[r2SCAN] beta-BaZr(PO4)2: calculated band gap = 4.55 eV
[r2SCAN] LiOsO3 in Pmma: calculated band gap = 0.00 eV
[r²SCAN+U] Li2CrF4 in #124: calculated band gap = 3.12 eV
[HSE06] CuSnCl3 in #161: calculated band gap = 3.54 eV
[HSE06] Na2Ag2SnO4 in #12: calculated band gap = 1.92 eV
[HSE06] PtI3Cl in #7: calculated band gap = 1.38 eV
[r2SCAN] Na3GaH6 in Cc: calculated band gap = 4.17 eV
[r2SCAN] AmCrB4 in #65: calculated band gap = 0.00 eV
[HSE06] LuCuO2 in R-3m: calculated band gap = 3.91 eV
[an optimally tuned hybrid with spin-orbit coupling] BaAg2GeS4 in #121: calculated band gap = 2.09 eV; vs observed: band gap 2.02 eV (powder, UV-Vis-NIR diffuse reflectance)
[r2SCAN] ZnBe2N2 in #119: calculated band gap = 1.97 eV
[r2SCAN] MgTa4C5 in #139: calculated band gap = 0.00 eV
[HSE06] FeOF in #157: calculated band gap = 3.40 eV
[r2SCAN] Co2NiAl in #123: calculated band gap = 0.00 eV
[r²SCANh] K2MgH4 in #139: calculated band gap = 4.64 eV
[r2SCAN] NaLi5O3 in Imm2: calculated band gap = 4.84 eV
[HSE06] ordered Cs0.5Rb0.5H in #166: calculated band gap = 3.42 eV
[HSE06] SrAlTaO5 in C2/c: calculated band gap = 5.56 eV
[r2SCAN] RbCuNi2S4 in #12: calculated band gap = 0.08 eV
[HSE06] Rb2AuBi in #63: calculated band gap = 1.49 eV
[PBE] Pu3Ru2Hg in P4/mmm: calculated band gap = 0.00 eV
[HSE06] NaFeF3 in #148: calculated band gap = 3.39 eV
[HSE06] Y2GeI2 in #166: calculated band gap = 0.57 eV
[PBEsol] ZnPd(CN)2 in #63: calculated band gap = 0.00 eV
[HSE06] NaAuO2 in C2/m: calculated band gap = 3.01 eV
[r2SCAN] KNaSn4As4 in #187: calculated band gap = 0.00 eV
[GW (G0W0 from HSE06)] Cs2MgGe4 in #216, start: HSE06: calculated band gap = 1.96 eV
[r2SCAN] CaEr2O4 in #227 (remark: 4f levels left out): calculated band gap = 4.71 eV
[r2SCAN] CsRbNb2Cl6 in Fm-3m: calculated band gap = 1.59 eV
[DD-r²SCANH] AlSi2O5(OH) in P-1: calculated band gap = 10.22 eV
[r2SCAN] Pb2MgTeO6 in #146: calculated band gap = 3.23 eV
[HSE06] Al3AsP2 in P42/mmc: calculated band gap = 1.69 eV